* (112̄0)-oriented 3R-CuGaO₂ surface, 8.9 Å thin film: B3LYP+D3(BJ) theoretical band gap 2.48 eV; vs experiment: bulk CuGaO2 (R-3m): band gap 2.55 eV (powder, optical absorption)
* zinc-blende SnC (F-43m), (110) surface, 8.9 Å film, hydrogen-capped: HSE06@PBE theoretical band gap 2.52 eV
* (112̄0)-oriented Ga₂PSb surface (P3m1), 6.1 Å thin film: LDA theoretical band gap 0.28 eV
* Zn₅SSe₂Te₂ (Cm): HSE06@PBE theoretical band gap 1.71 eV